First-principles data

Crystal & Symmetry & System & Theory & Remark & Formation energy [eV per atom] & expt. \\
\hline
full-Heusler Co$_2$SnTi & - & - & DFT-PBE & - & -0.37 & formation enthalpy -154 kJ/mol (powder, 298 K, high-temperature direct synthesis calorimetry) \\
argyrodite Ag$_8$GeS$_6$ & - & - & revPBE & it relaxed far from the starting structure & -0.12 & formation enthalpy -0.199 eV per atom (at 298 K, by electromotive force measurements) \\
monoclinic HfO$_2$ & #14 & - & HSE06+D3 & - & -3.69 & formation enthalpy -1144.7 kJ/mol (monoclinic, 298 K) \\
Cu3Au-type Cu$_3$Pd & - & - & vdW-DF-cx & - & -0.10 & - \\
fluorite-type Cl$_2$Sr & - & after r2SCAN+rVV10 structural relaxation & RPA & - & -2.85 & formation enthalpy -828.9 kJ/mol (cubic, 298 K) \\
orthorhombic PtSi & - & - & r2SCAN-L & - & -0.55 & formation enthalpy -120 kJ/mol, or -0.62 eV/atom (298.15 K) \\
EuMnO$_3$ & #62 & - & PBE+D3 & - & -2.50 & - \\
HI$_3$O$_9$Sr & #14 & - & r2SCAN+rVV10, corrected for spin-orbit coupling & - & -0.96 & - \\
SrCrO4 & P21/c & - & vdW-DF-cx & - & -2.51 & formation enthalpy -1435 kJ/mol (monoclinic) \\
Ba3Sr2Ti5O15 & C2/m & - & DFT-HSE06 & - & -3.24 & - \\
Ni$_3$O$_6$Te & #146 & - & PBE0 & - & -1.33 & formation enthalpy -1265 kJ/mol, or -1.311 eV/atom (powder, 298 K, transpiration vapour pressure) \\
CCr$_2$Ga & #194 & - & HSE06+D3 & - & -0.02 & - \\
GaMo4S8 & F-43m & - & r2SCAN-L & - & -0.91 & - \\
Ni2NbAl & Fm-3m & - & r2SCAN0 & - & -0.40 & - \\
wolframite NiO$_4$W & - & - & vdW-DF-cx & - & -1.75 & formation enthalpy -1128 kJ/mol (298 K) \\
ISbSe & #62 & - & DFT-HSE06 & - & -0.34 & formation enthalpy -22.3 kcal/mol (vapour pressure measurement) \\